Computed values

vdW-DF-C09 predicts that a 2D sheet of ZrSSe (isotropic in-plane strain of -0.8%) has a directional harmonic mean hole mass ⟨1/mh*⟩⁻¹ of 0.192 mₑ, an energy relative to the unstrained structure of 1.348 meV per atom and an average in-plane stress (tensile positive) of -0.788 N/m. optB88-vdW gives TaMoS₄ (P6̄m2, No. 187) ((0001) in-plane biaxial strain of -3.6%, no out-of-plane cell relaxation) a DOS within ~0.2 eV of EF of 0.391 states/eV per atom. DFT (LDA) predicts that rocksalt indium nitride has a polycrystalline shear modulus in the Voigt-Reuss-Hill approximation of 109.4 GPa, an E_Hill of 274.3 GPa, a C11 of 304.6 GPa, a C12 of 125.4 GPa, a C44 of 125.1 GPa and a ν_VRH of 0.253. hybrid DFT (HSE06) gives Pb₂HfTiO₆ (I4mm, No. 107) a calculated VBM–CBM gap of 3.5 eV. revPBE predicts that calcium monosilicide (F4̄3m, No. 216) has a calculated VBM–CBM gap of 0.0 eV. SevenNet-l3i5 (machine-learned potential) predicts that Cd₂TeS (P4/mmm, No. 123) has a C44 of 24.79 GPa, a ν_VRH of 0.319, a polycrystalline longitudinal elastic wave velocity vl of 3.864 km s⁻¹, a polycrystalline transverse sound velocity of 1.991 km s⁻¹ and a Debye temperature from elastic constants of 227.0 K. PET-OMAD-S (machine-learned potential) predicts that CdSnPBi (R3m, No. 160) has a cell volume per atom of 31 Å3/atom. DFT (LDA) gives Mg3Zn2O5 (R-3m) (-1.5% uniaxial strain along [0001]) a calculated direct band gap of 2.144 eV. DFT-PBE predicts that HfTiSi2 (Pmn21) (-0.75% biaxial strain in the (001) plane) has a DOS within ~0.2 eV of EF of 0.285 states/eV per atom, an energy relative to the unstrained structure of 1.925 meV per atom and a direction-averaged in-plane stress σip (positive for tension) of -2.427 GPa. DFT-PBEsol gives HfZrGe₂O₈ (I4̄m2, No. 119) an average electron effective mass of 0.50 mₑ. As measured, unstrained CuInSe2 (I-42d) has a highest zone-centre phonon of 212 cm⁻¹ (unpolarised far-infrared reflectivity). optB88-vdW predicts that CuInSe2 (P-4m2) (+2% uniaxial strain along [001]) (remark: without LO-TO splitting) has a highest-frequency Γ mode without LO–TO splitting of 201 cm-1. DFT-PBEsol predicts that TiMoH (Amm2, No. 38) (biaxially strained by -1.6% in the (001) plane) has a cell volume per atom of 11 Å3/atom. DFT (r2SCAN) gives CaCuP (P6₃/mmc, No. 194) (-3% uniaxial deformation along [0001]) a cell volume per atom of 18 Å3/atom. LDA (VWN) predicts that Tl₃Al (P6̄m2, No. 187) (remark: doubtful) has a DOS within ~0.2 eV of EF of 0.386 states/eV per atom and an average band velocity magnitude at EF of 8.081 10⁵ m/s. DFT-PBE predicts that Si₂P₂O (Cmc2₁, No. 36) has a volumetric mass density of 2.350 g/cm³, a mean nearest-neighbour distance of 1.896 Å, a length of lattice vector a of 10.09 Å, a b of 6.364 Å, a cell parameter along the c axis of 5.905 Å and a mean distance d_avg of the 3 nearest atoms from the P site of 2.254 Å. GFN1-xTB (tight binding) predicts that dhcp Pd (P63/mmc) (+3% biaxial strain in the (0001) plane) has an energy relative to the unstrained structure of 8.254 meV per atom and a direction-averaged in-plane stress σip (positive for tension) of 2.734 GPa. PET-MAD-S 1.6 (machine-learned potential) predicts that Co4Hf4Si7 (I4/mmm) (-3% biaxial strain in the (001) plane) has a cell volume per atom of 13 Å3/atom. MACE-MPA-0 (machine-learned potential) gives YInOSe (R3m, No. 160) a polycrystalline shear modulus in the Voigt-Reuss-Hill approximation of 24.54 GPa, an E_Hill of 63.41 GPa, a C11 of 102.0 GPa, a C12 of 39.74 GPa, a C13 of 28.41 GPa and a C33 of 71.13 GPa. PBE+U gives CsMnSnO₄ (Pna2₁, No. 33) a cell volume per atom of 21 Å3/atom. r2SCAN+rVV10 predicts that Sn₂S₃Se (Cm, No. 8) (6 GPa) (remark: doubtful) has an average electron effective mass of 0.28 mₑ. DFT-PBE predicts that VHI (P6₃/mmc, No. 194) (6 GPa) has a magnetization M of 1.0 μ_B/atom. Measurements on unstrained CaS (Fm-3m) find a band gap of 4.43 eV. PBE+D3 gives B1 calcium sulfide (biaxially strained by +1.5% in the (001) plane) a calculated VBM–CBM gap of 2.6 eV. DFT-PBEsol gives In₃Al₂As₅ (I4̄m2, No. 119) (lattice fixed to that of In₃Al₂P₅) a mean nearest-neighbour distance of 2.458 Å and a mean distance d_avg of the 4 nearest atoms from the As site of 2.475 Å. LAK gives K4Cl3Br (Pmmm) (+2.4% biaxial strain in the (010) plane, other dimensions held) (remark: doubtful) a directional harmonic mean hole mass ⟨1/mh*⟩⁻¹ of 1.087 mₑ.